Calculations on tetragonal TlMgAs (P4/nmm) with HSE06 yield a theoretical min. direct gap of 0.963 eV.
With optB86b-vdW, we obtain for monoclinic GaCsSe2 (C2/c) a theoretical min. direct gap of 2.447 eV.
With r2SCAN+rVV10, we obtain for monoclinic Ge2S3Se (Pm) a theoretical min. direct gap of 0.597 eV.
Calculations on orthorhombic LiNCO (Cmcm) with GW (G₀W₀@HSE06) yield a theoretical min. direct gap of 8.456 eV.
Calculations on AlPO4 (Cmmm) (on the lattice of AlAsO4) with HSE12 yield a theoretical min. direct gap of 4.191 eV.
Calculations on tetragonal ZnMgSi2P4 (I-4) (on the lattice of CdZnSi2P4) with r2SCAN+D3(BJ) yield a theoretical min. direct gap of 1.630 eV.
Calculations on orthorhombic HfLiNO (Pmmn) with GW (G₀W₀@HSE06) yield a theoretical min. direct gap of 3.513 eV.
With CAM-B3LYP, we obtain for cubic TaAlBa2O6 (Fm-3m) (+1% uniaxial strain along [001]) a theoretical min. direct gap of 8.286 eV.
Calculations on AgSbTe2 (Pnma) with DD-r2SCANH yield a theoretical min. direct gap of 1.181 eV.
Experimentally, ZnGaInO4 (R-3m) has a band gap of 3.5 eV (single crystal). Calculations on orthorhombic ZnGaInO4 (Imma) with HSE06 yield a theoretical min. direct gap of 3.388 eV.
Calculations on trigonal Al2GaP2As (P3m1) (at 2 GPa) with GW (G₀W₀@HSE06) yield a theoretical min. direct gap of 3.025 eV.
Calculations on rhombohedral SnTlBr3 (R-3) with HSE06 yield a theoretical min. direct gap of 3.113 eV.
With PBEsol0+SOC, we obtain for rhombohedral Sc3LaO6 (R-3) (on the lattice of YSc3O6) a theoretical min. direct gap of 6.554 eV.
Calculations on trigonal Bi2SrO6 (P-31m) with RS-DDH yield a theoretical min. direct gap of 3.388 eV.
With HISS, we obtain for triclinic HgAg2GeTeSSe2 (P1) a theoretical min. direct gap of 0.966 eV.
With PBEsol, we obtain for tetragonal Sr2Se3 (I41md) a theoretical min. direct gap of 0.235 eV.
With PBEsol+D3(BJ), we obtain for CH5NO2 (Pc) a theoretical min. direct gap of 4.934 eV.
Calculations on tetragonal K2S (P42/mnm) with r2SCAN+rVV10 yield a theoretical min. direct gap of 1.715 eV.
With HSE06, we obtain for tetragonal ZrHfN2O (I4mm) a theoretical min. direct gap of 3.203 eV.
With DD-r2SCANH, we obtain for HfSnO4 (Cmmm) (-1.5% biaxial strain in the (001) plane) a theoretical min. direct gap of 5.189 eV.
With HSE06, we obtain for monoclinic Tl2Li3Br5 (C2/m) (+0.5% biaxial strain in the (001) plane) a theoretical min. direct gap of 4.283 eV.
Calculations on CsRbSr2P2 (P4mm) with PBEsol yield a theoretical min. direct gap of 1.210 eV.
With HSE06, we obtain for orthorhombic AlGa3P4 (Amm2) (on the lattice of Ga3AlAs4) a theoretical min. direct gap of 1.950 eV.
In experiments on SiO2 (P42/mnm) at ambient pressure, the optical gap is 8.75 eV (single crystal, 290 K, optical absorption threshold). With PBEsol, we obtain for orthorhombic tridymite (SiO2) (C2221) (at 3 GPa) a theoretical min. direct gap of 5.753 eV.
Calculations on AgAlSnS4 (I-4) with TASK yield a theoretical min. direct gap of 2.842 eV.
Experiment gives unstrained MgTe (F-43m) a band gap of 3.5 eV (quoted in the Experimental column of Table 1). Calculations on zincblende MgTe (+0.8% biaxial strain in the (001) plane) with HSE06 yield a theoretical min. direct gap of 3.199 eV.
With r2SCANh, we obtain for CdGa4Sb4S (R3m) a theoretical min. direct gap of 0.816 eV.
Calculations on monoclinic Ba6Se3TeS2 (C2/m) with HSE06 yield a theoretical min. direct gap of 2.705 eV.
Measurements on unstrained Si3N4 (γ, spinel, Fd-3m) find a band gap of 5.05 eV (direct). With HSE06, we obtain for β-Si3N4 (+2.25% shear strain between [0001] and [1-100]) a theoretical min. direct gap of 6.025 eV.
Calculations on orthorhombic Al5N2P3 (Imm2) with GW (G₀W₀@r2SCAN) yield a theoretical min. direct gap of 1.149 eV.
With r2SCANh, we obtain for MgZn4SeTe4 (R3m) a theoretical min. direct gap of 1.831 eV.
Calculations on cubic Ge7Si (P-43m) with HSE06 yield a theoretical min. direct gap of 1.177 eV.